Task: estimate the RPBE result for CaScS2 (space group R-3m) (compare: mixture).
Answer: electronic band gap from the Hammer–Hansen–Nørskov (RPBE) functional 0.00 eV

Q: What does RPBE give for Mo3Sb (space group Pm-3n) (compare: elements)?
A: The electronic band gap from the Hammer–Hansen–Nørskov (RPBE) functional is 0.00 eV.

When YC2 (I4/mmm) is measured, the band gap is 0 eV (a metal, no gap).
Task: estimate the RPBE result for tetragonal yttrium dicarbide (compare: mixture).
Answer: electronic band gap from the Hammer–Hansen–Nørskov (RPBE) functional 0.00 eV

Task: estimate the RPBE result for α-TiO (space group C2/m) (compare: structure).
Answer: electronic band gap from the Hammer–Hansen–Nørskov (RPBE) functional 0.00 eV

Q: What does RPBE give for PdPtIn2 (space group Fm-3m) (compare: mixture)?
A: The electronic band gap from the Hammer–Hansen–Nørskov (RPBE) functional is 0.00 eV.

When SrCu2O2 (I41/amd) is measured, the optical gap is 3.3 eV (tetragonal, direct, approximate).
Task: estimate the RPBE result for SrCu2O2 (space group I4_1/amd) (compare: mixture).
Answer: electronic band gap from the Hammer–Hansen–Nørskov (RPBE) functional 1.73 eV

Q: What does RPBE give for KLiPt4Al8 (space group R-3m) (compare: mixture)?
A: The electronic band gap from the Hammer–Hansen–Nørskov (RPBE) functional is 0.00 eV.

Task: estimate the RPBE result for BaLaMg4Cu18 (space group P-6m2) (compare: mixture).
Answer: electronic band gap from the Hammer–Hansen–Nørskov (RPBE) functional 0.00 eV

Task: estimate the RPBE result for TiRhAs (space group Pnma) (compare: structure).
Answer: electronic band gap from the Hammer–Hansen–Nørskov (RPBE) functional 0.00 eV

Q: What does RPBE give for Hf3Hg2N2 (space group R-3m) (compare: mixture)?
A: The electronic band gap from the Hammer–Hansen–Nørskov (RPBE) functional is 0.00 eV.

Task: estimate the RPBE result for Ti5Ta3N8 (space group Im-3m) (compare: mixture).
Answer: electronic band gap from the Hammer–Hansen–Nørskov (RPBE) functional 0.00 eV

Measurements on Pb2Ru2O6.5 (alloy, pyrochlore) find a band gap of 0 eV (metallic, no gap).
Task: estimate the RPBE result for Pb4Ru4O13 (space group F-43m) (compare: elements).
Answer: electronic band gap from the Hammer–Hansen–Nørskov (RPBE) functional 0.00 eV

In the lab, Fe2TiSi (full Heusler L2_1, Fm-3m) shows a band gap of 0.4 eV (film, 300 K, optical absorption).
Task: estimate the RPBE result for Fe2TiSi (space group Fm-3m) (compare: elements).
Answer: electronic band gap from the Hammer–Hansen–Nørskov (RPBE) functional 0.38 eV

Q: What does RPBE give for PbAl4O7 (space group C2/c) (compare: mixture)?
A: The electronic band gap from the Hammer–Hansen–Nørskov (RPBE) functional is 3.44 eV.